Computed values

At the r2SCAN level, MnGeO<sub>3</sub> (space group R3c) (remark: not the ground state) shows a mean atomic volume of 9.9 Å³ per atom. In the lab, MnGeO3 (Pbca) shows a volume of 12.20 Å³/atom (diffraction).

According to PBEsol, SnGe3 (space group R3m) (-0.5% uniaxial strain along [11-20]) has a mean atomic volume of 25.7 Å³ per atom.

At the PBEsol level, MnB<sub>2</sub> (space group P6/mmm) (remark: not the ground state) shows a calculated density of 5.730 g/cm3, a mean nearest-neighbour distance of 1.894 Å, a unit cell dimension a of 2.976 Å, a cell parameter along the c axis of 2.893 Å and a Mn-site bond length averaged over the 12 nearest neighbours of 2.246 Å. Experimentally, it has a density of 5.344 g/cm³ (X-ray) and a = 3.009, c = 3.037 Å (hexagonal).

At the Stillinger-Weber (force field) level, ordered CdS<sub>0.5</sub>Se<sub>0.5</sub> (space group P3m1) (P3m1 ordered phase, 17% dissimilar pairs) shows a ΔE relative to the P3m1 ordered structure (33% unlike pairs) of -0.002 meV atom⁻¹.

According to r2SCAN, cubic perovskite LiNbO<sub>3</sub> has a calculated bandgap energy of 2.10 eV. As measured, LiNbO3 (R3c) has an optical gap of 3.85 eV (single crystal, congruent composition, absorption edge at 322 nm).

According to PBE+D3(BJ), CoS (space group P4/nmm) has a calculated bandgap energy of 0.00 eV.

At the PBE+D3(BJ) level, demicheleite-(I) (BiSI) shows a mean atomic volume of 29.9 Å³ per atom. In the lab, it shows a volume of 29.62 Å³/atom (diffraction).

At the LDA level, Mg<sub>2</sub>TiSiO<sub>6</sub> (space group R3) shows a hole effective mass (harmonic mean over directions) of 1.623 m0.

According to PBE, Ag<sub>8</sub>Cu<sub>7</sub>Al (space group P3m1) (+1.5% uniaxial strain parallel to [11-20]) has a calculated bandgap energy of 0.00 eV.

According to PBE, Cu has an elastic stiffness coefficient c<sub>44</sub> of 78.46 GPa, a polycrystalline transverse sound velocity of 2.399 km s⁻¹ and a Debye temperature Θ<sub>D</sub> from the average sound velocity of 350.4 K. Measurements on it find a C44 of 75.4 GPa (cubic, single crystal, 298 K), a transverse speed of sound of 2.27 km/s (approximate) and a Debye temperature of 345 K (approximate).

At the PET-OMAD-S (machine-learned potential) level, Zn5Pb (space group R32) shows a softest optical mode frequency at q = 0 (negative if unstable) of 16.20 cm^-1.

At the PBE level, HfGeO<sub>4</sub> (space group P-4m2) (at a pressure of 4 GPa) shows a volumetric strain of -2.662 %.

According to LAK, FePtSb (space group P-62m) (at 6 GPa) has a magnetic moment of 0.96 Bohr magnetons per atom.

According to SevenNet-0 (machine-learned potential), Sn2GeSiO8 (space group C2/m) has a mean atomic volume of 10.7 Å³ per atom.

According to PBE0@PBE, Al3AsSb2 (space group P3m1) (-1% biaxial strain in the (10-10) plane) has a calculated minimum vertical band gap of 1.697 eV.

According to PBE+D3(BJ), alpha-Bi2SeO5 (space group Aem2) (+0.8% biaxial strain in the (001) plane) has a mean atomic volume of 16.3 Å³ per atom. Measurements on unstrained Bi2SeO5 (Aem2) find a volume of 15.91 Å³/atom (293 K, diffraction).

According to RPBE, Ru (-0.8% equibiaxial strain in (10-10)) has a density of states N(E) averaged over approximately E<sub>F</sub> ± 0.2 eV of 0.808 states/eV per atom and an avg. Fermi velocity v<sub>F</sub> of 6.747 10⁵ m/s.

At the MACE-MPA-0 (machine-learned potential) level, Hf<sub>2</sub>NS (space group Pmm2) shows a mean atomic volume of 14.8 Å³ per atom.

At the r2SCAN level, ScPb<sub>2</sub>SbO<sub>6</sub> (space group P4/mmm) (P4/mmm ordered phase, 33% dissimilar pairs) shows a mean atomic volume of 13.3 Å³ per atom.

At the MACE-MPA-0 (machine-learned potential) level, FeMnNi<sub>2</sub> (space group F-43m) (remark: not the ground state) shows a softest optical mode frequency at q = 0 (negative if unstable) of 181.9 cm^-1.

According to PBEsol, fluorite CaF<sub>2</sub> (-0.5% equibiaxial strain in (001)) (remark: doubtful) has a hole effective mass (harmonic mean over directions) of 1.940 m0.

At the PW91 level, ordered Zr<sub>0.25</sub>Ti<sub>0.75</sub>O<sub>2</sub> (space group C222) (+2.4% equibiaxial strain in (010)) shows an electron effective mass m* of 0.63 m0.

At the PBE+U level, orthorhombic AgMnF4 (space group #60) shows an E<sub>f</sub> of -2.29 eV per atom.

At the PBE level, La<sub>2</sub>SSe<sub>2</sub> (space group P-6m2) (-1% equibiaxial strain in (10-10)) shows a cell parameter along the c axis of 9.343 Å, a calculated density of 4.468 g/cm3, a mean nearest-neighbour distance of 2.908 Å, a shortest La–neighbor distance in the first coordination shell of 2.676 Å, a d<sub>max</sub> from La to its first coordination shell of 3.158 Å and a strain along the (10-10) plane normal of 1.036 %.